First-principles data

| Formula | Symmetry | Case | Theory | Result | experiment |
|---|---|---|---|---|---|
| GaAl₃P₃Sb | Pmm2, No. 25 | - | HSE | calculated smallest valence-to-conduction band gap at the same k-point 1.508 eV | - |
| Al₇P₅As₂ | R3m, No. 160 | - | DD-r2SCANH | calculated Eg 2.20 eV | - |
| ZrSSe | P2₁/m, No. 11 | -0.75% (100) biaxial strain | r²SCAN | calculated Eg 0.81 eV | unstrained ZrSSe (alloy, P-3m1): band gap 1.32 eV (optical absorption) |
| h-BN | P63/mmc | +3% shear strain between [1-100] and [0001] | r2SCAN+rVV10 | mean NN distance 1.444 Å; smallest first-neighbour distance of boron 1.444 Å; largest B–ligand distance in the first coordination shell 1.444 Å | - |